First-principles data

Within r2SCAN+rVV10, La₂NiCrO₆ (P6₃/mmc) is found to have a density of 6.63 g/cm³, a cohesive energy of 5.89 eV/atom and a states at Fermi level of 0.157 per eV per atom. Within HSE, Rb₂TiSb₂S₆ (P1̄) is found to have a computed least direct gap of 1.48 eV. CoFeF₆ (P1̄) was studied in r2SCAN+U, where its volume equals 13.5 Å³ per atom. Within HSE, samarium oxide bromide (SmOBr) (P4/nmm) (remark: 4f levels left out) is found to have a computed least direct gap of 5.53 eV. Within r²SCAN, MgAlO(PO₄) (C2/c) is found to have a shear modulus of 108 GPa and a Young's modulus of 265 GPa. CNI (R3m) was studied in HSE06+D3, where its net magnetic moment equals 0.00 μB per atom. As measured, Li2CdGeSe4 (Pna21) has a band gap of 2.5 eV (powder, diffuse reflectance). As measured, Li2CdGeSe4 (orthorhombic) has a density of 4.357 g/cm³ (calculated from X-ray cell). Within HSEsol, Li2CdGeSe4 (I-4) is found to have a computed least direct gap of 2.82 eV, a density of 4.41 g/cm³ and an energy above competing phases of 5 meV/atom. HfTa3B4 (Pm) was studied in r²SCAN, where its net magnetic moment equals 0.00 μB per atom.